## O4 Si1 Sn1 (space group No. 3), +2% uniaxial strain along [010], other dimensions held
mBJ results
me*: 0.67 m_e

## Se (space group Pmma)
vdW-DF-cx results
remark: doubtful: it relaxed to a cell whose proportions differ from the given one's by over 8%
density of states within about 0.2 eV of the Fermi energy: 0.469 states/eV per atom
average vF: 12.67 10⁵ m/s

## O6 Sr2 Ti1 Zr1 (space group No. 38), started as Amm2
rigid-ion Morse (force field) results
remark: doubtful
lowest ω_opt(Γ) (< 0 if imaginary): 93.20 cm⁻¹

## SnGeSi2O8 (space group Cmmm)
PBE results
hole effective mass (harmonic mean over directions): 1.388 m_e
G_Hill: 136.8 GPa
VRH-averaged elastic modulus E: 341.8 GPa

## BST50 (BaSrTi2O6) (space group No. 225), +2% biaxial strain in the (111) plane
rigid-ion Morse (force field) results
volume: 12.8 Å³ per atom

## As2 Pb1 Sn1 (space group No. 160)
HSE06@PBE results
remark: doubtful: the step to a band edge, which was taken from another method's bands, may not hold here
computed lowest direct bandgap: 0.789 eV

## Heusler MnFe2Al
PBE results
average vF: 1.296 10⁵ m/s
max. atomic spin moment ms: 2.267 μ_B

## C4 Ge1 Sn5 (space group No. 160), at 10 GPa
AM05 results
density of states within about 0.2 eV of the Fermi energy: 0.163 states/eV per atom

## CaSrHf2O6 (space group Pmm2)
PBE results
remark: without LO-TO splitting
highest-frequency Γ mode without LO–TO splitting: 763 cm⁻¹

## Au1 Ga1 S1 Se1, free-standing 2D crystal
LDA results
density of states within about 0.2 eV of the Fermi energy: 0.929 states/eV per atom

## Pb1 S5 Sn4 (space group No. 139), +1.6% biaxial strain in the (001) plane
HSE06 results
computed lowest direct bandgap: 0.283 eV

## Ag1 F2 H1 Li2 (space group No. 164), -1.5% biaxial strain in the (0001) plane
SevenNet-l3i5 (machine-learned potential) results
strain energy Es: 1.823 meV per atom
mean in-plane stress (negative in compression): -1.889 GPa

## K1 O6 Sc1 Ti2 (space group No. 121)
PBE results
remark: without LO-TO splitting
highest-frequency Γ mode without LO–TO splitting: 756 cm⁻¹

## Si4 Ti3 W1 (space group No. 6)
PBE results
remark: doubtful: it includes the strain energy of another functional's geometry
formation enthalpy: -0.57 eV per atom

## antifluorite lithium sulphide
PBE results
volume: 15.5 Å³ per atom
experiment: volume = 15.62 Å³/atom (diffraction)

## lithium orthotantalate (Li3TaO4) (space group No. 31)
r2SCAN results
volume: 11.2 Å³ per atom
experiment: Li3TaO4 (C2/c): volume = 9.43 Å³/atom (293 K, diffraction)

## Au1 Pt1 (space group No. 187), +1.5% biaxial strain in the (0001) plane
PBE results
remark: doubtful
density of states within about 0.2 eV of the Fermi energy: 0.549 states/eV per atom

## Al4 Cu3 Ti7 (space group No. 99)
PBE results
density of states within about 0.4 eV of the Fermi energy: 0.972 states/eV per atom
spin polarisation of the electronic states near the Fermi level: 0.84 %
max. atomic spin moment ms: 0.346 μ_B

## Al2 As1 Sb1 (space group No. 115)
PBE+D4 results
me*: 0.15 m_e

## Cd1 Pb1 Se2 (space group No. 8)
AM05 results
remark: doubtful: it includes the strain energy of another functional's geometry
formation enthalpy: -0.44 eV per atom

## Al1 Ga1 In4 P6 (space group No. 156)
PET-MAD-S 1.6 (machine-learned potential) results
lowest ω_opt(Γ) (< 0 if imaginary): 37.37 cm⁻¹

## As5 Ga1 In4 (space group No. 44), at 0.5 GPa
PET-OMAD-S (machine-learned potential) results
volume: 26.9 Å³ per atom

## chalcopyrite CuInSe2 (space group I-42d), +2% uniaxial strain along [001]
PBE results
lattice constant a: 5.813 Å
unit-cell edge length c: 12.04 Å
D_calc: 5.492 g/cm3
average nearest-neighbor distance: 2.499 Å
shortest Se–neighbor distance in the first coordination shell: 2.446 Å
first-shell Se bond distance (max.): 2.657 Å
experiment: unstrained CuInSe2 (chalcopyrite, I-42d): density = 5.77 g/cm³; unstrained CuInSe2 (I-42d): a = 5.78 Å (experimental value quoted from Parkes et al.)

## hafnium monocarbide (HfC) (space group No. 186), -1.5% biaxial strain in the (0001) plane
PBE results
lowest ω_opt(Γ) (< 0 if imaginary): 64.57 cm⁻¹

## cupric fluoride (CuF2), free-standing 2D crystal
PBE+U results
max. atomic spin moment ms: 0.819 μ_B

## Mo3 N4 Ta1 (space group No. 166)
PET-OMat-S (machine-learned potential) results
compression modulus: 314 GPa

## Ca1 Cl4 Zn1, free-standing 2D crystal
PBE results
E_vac − E_CBM: 3.88 eV

## As1 In1 N1 V1 (space group No. 156)
PBE results
formation enthalpy: -0.21 eV per atom

## MgCdZn4O6 (space group Cm)
PBEsol results
me*: 0.13 m_e

## Mg1 O6 Zn5 (space group No. 146)
MACE-MPA-0+D3(BJ) (machine-learned potential) results
compression modulus: 138 GPa

## Ba1 Hf2 O6 Sr1 (space group No. 123)
RPBE results
computed lowest direct bandgap: 4.084 eV

## Ba2 Cl2 N2 Si1 (space group No. 12), at 2 GPa
PBEsol results
volume: 23.9 Å³ per atom